formula, space group, system, theory, remark, result, measured
GaAlCO, "P3m1, trigonal", at 5 gigapascals, DFT (LDA), "doubtful: the average over energy may be far from the value at the Fermi level itself, and can even change the other way", density of states N(E) averaged over approximately EF ± 0.2 eV 0.123 states/eV per atom, -
GePb3C4, "R3m, rhombohedral", at 15 gigapascals, DFT-PBEsol, -, calculated band gap Eg 0.00 eV, -
HfTi3O8, "Amm2, orthorhombic", lattice fixed to that of HfZr3O8, DFT-PBE, -, calculated band gap Eg 1.94 eV, -
antiperovskite Sc3BIn, "Pm-3m, cubic", -, MS2, -, atomic volume 20.6 Å^3/atom, volume = 18.96 Å³/atom (diffraction)
delta2-MoN, -, biaxially strained by +0.75% in the (11-20) plane, DFT-r2SCAN, -, atomic volume 10.1 Å^3/atom, unstrained MoN (P63mc): volume = 10.01 Å³/atom (diffraction)
Al4Te2SeS, "P3m1, trigonal", -, PET-OMat-S+D3(BJ) (machine-learned potential), -, atomic volume 26.5 Å^3/atom, -
Bi2Sb2SeTe5, -, "freestanding sheet, uniaxial strain εxx = +0.75%, x ∥ shortest lattice vector", DFT-PBEsol, -, ionization energy 5.19 eV, -
InBNSb, "P3m1, trigonal", lattice fixed to that of InBNAs, AM05, -, density of states N(E) averaged over approximately EF ± 0.2 eV 0.095 states/eV per atom, -
GeSi2O6, "C2, monoclinic", "-3% uniaxial deformation along [100], cell otherwise fixed", DFT-PBEsol, doubtful, directionally averaged hole effective mass (harmonic mean) 3.640 m_e, -
CrTaC2, "P4/mmm, tetragonal", -, DFT-PBEsol, -, density of states N(E) averaged over approximately EF ± 0.2 eV 0.605 states/eV per atom; Fermi velocity averaged over the Fermi surface 3.098 10⁵ m/s; spin polarization around the Fermi energy 46.48 %; polycrystalline shear modulus in the Voigt-Reuss-Hill approximation 190.6 GPa; Hill Young's modulus EH 467.6 GPa; elastic stiffness coefficient c11 557.7 GPa, -
IrSb3, Im-3, "-2.4% uniaxial strain along [111], other dimensions held", DFT-PBEsol, -, "calculated direct gap Eg,dir 0.231 eV", -
GaP, R-3m, -2.4% biaxial strain in the (10-10) plane, DFT-PBE, -, atomic volume 20.2 Å^3/atom, unstrained GaP (F-43m): volume = 20.24 Å³/atom (diffraction)
B2NAs, "P-6m2, hexagonal", -, rev-vdW-DF2, -, theoretical density 3.422 g/cc; mean nearest-neighbour distance 1.764 Å; lattice parameter along the a axis 3.055 Å; average nearest-neighbor distance at the 3-coordinate As site 1.764 Å, -
NbTi3O8, C2/m, +1.2% biaxial strain in the (100) plane, BLYP, -, calculated band gap Eg 0.00 eV, -
HfZr4O10, I4/mmm, -, SevenNet-l3i5+D3(BJ) (machine-learned potential), -, polycrystalline shear modulus in the Voigt-Reuss-Hill approximation 93.88 GPa; Hill Young's modulus EH 249.2 GPa; elastic stiffness coefficient c11 357.3 GPa; elastic stiffness coefficient c12 227.5 GPa; elastic stiffness coefficient c13 134.3 GPa; elastic stiffness coefficient c33 455.7 GPa, -
TiVO4, "I-4m2, tetragonal", "+3.6% (001) biaxial strain, out-of-plane dimension fixed", DFT-PBE, -, net magnetic moment μ 0.17 Bohr magnetons per atom, -